First-principles data

At the DD-r²SCANH level, Pb2MgS3 [P-3m1] (on the lattice of Pb2CdS3) shows a calculated E_gap of 1.40 eV.

At the DD-PBE0 level, F [I4/m] (at 1 GPa) shows a calculated E_gap of 12.34 eV.

At the r2SCAN level, V2SiMoC4 [P3m1] (-1% biaxial strain in the (0001) plane) shows a calculated E_gap of 0.00 eV.

At the PBE0-1/3 level, SiTe2 [I-42d] shows a calculated E_gap of 2.85 eV.

At the HSE06 level, YGeNO2 [Imma] shows a calculated E_gap of 2.95 eV.

At the rev-vdW-DF2 level, Ag3Rb2FrAs2 [R-3m] (on the lattice of FrRb2Ag3Sb2) shows a calculated E_gap of 1.06 eV.

According to LDA, Cu3Co [R-3m] (on the lattice of CoPt3) has a calculated E_gap of 0.00 eV.

According to HSEsol, ordered Ta0.5Nb0.5Co3Al2 [I4/mmm] (-1.5% biaxial strain in the (001) plane) has a calculated E_gap of 0.00 eV.

At the HSE06 level, NaAuI2 [P63/mmc] shows a calculated E_gap of 3.63 eV.

According to r²SCAN+SOC, Ga3AsSb2 [P3m1] (at 8 GPa) has a calculated E_gap of 0.00 eV.

At the HISS level, Al2B2P3As [P3m1] (+4.5% shear strain between [0001] and [11-20]) shows a calculated E_gap of 0.96 eV.

According to HSE06, MoO3 [P6322] has a calculated E_gap of 1.51 eV. As measured, MoO3 (orthorhombic layered, Pnma) has a band gap of 3.0 eV.

At the HSE06 level, Ga7Sn3 [C2/m] shows a calculated E_gap of 0.00 eV.

At the HSEsol level, Ca3ZnAl3Sn2 [P-62m] shows a calculated E_gap of 0.00 eV.

At the HSEsol+SOC level, PtAg [P4/mmm] (3 + 3 superlattice) shows a calculated E_gap of 0.00 eV.

According to r²SCAN+rVV10+SOC, ZnSbS3 [C2/m] has a calculated E_gap of 0.49 eV.

According to PBEsol, Cr3N2 [R-3m] has a calculated E_gap of 0.00 eV.

According to r²SCAN+D4, AgRb2Sb [Cmcm] has a calculated E_gap of 1.51 eV.

According to HSE06, B1 CaO (-2% biaxial strain in the (110) plane) has a calculated E_gap of 5.16 eV. When unstrained CaO (Fm-3m) is measured, the band gap is 7.0 eV.

At the HSE06 level, LiN3 [C2/m] shows a calculated E_gap of 4.94 eV.

According to HSE06, WCa3O6 [C2/m] (-3% uniaxial strain along [100]) has a calculated E_gap of 4.62 eV. Experimentally, unstrained WCa3O6 (P21/c) has a band gap of 3.6 eV (powder, diffuse reflectance).

At the r2SCAN level, Li2CaSiSTe3 [Cm] shows a calculated E_gap of 1.36 eV.

According to HSE06, PbPd7 [I4/mmm] has a calculated E_gap of 0.00 eV.

At the BEEF-vdW level, ordered W0.5Mo0.5Si0.5Ge1.5 [Cm] (+1% uniaxial strain along [100]) shows a calculated E_gap of 0.00 eV.

At the r²SCANh level, MgGeN2 [R3m] shows a calculated E_gap of 1.34 eV. Measurements on MgGeN2 (Pna21) find a band gap of 4.28 eV (film, optical transmittance).

According to evGW0@r²SCAN, AlAgSTe [I212121] has a calculated E_gap of 2.14 eV.

At the r2SCAN level, SnThLi2Se4 [P2/m] (-2% biaxial strain in the (001) plane) shows a calculated E_gap of 0.92 eV.

At the vdW-DF-cx level, CdN6 [C2] (-1.2% uniaxial strain along [100]) shows a calculated E_gap of 2.27 eV.

According to HSE06, HfMoS3Te [P3m1] (-0.8% biaxial strain in the (0001) plane) has a calculated E_gap of 0.00 eV.

At the PBEsol+SOC level, TiIr2Ga [Fm-3m] (on the lattice of MnIr2Ga) shows a calculated E_gap of 0.00 eV.

According to LDA, CsNaMoCl6 [P312] (+1.2% biaxial strain in the (0001) plane) has a calculated E_gap of 0.00 eV.

According to HSE06, Zn2BeSTe2 [P63mc] (+3% biaxial strain in the (11-20) plane) has a calculated E_gap of 1.13 eV.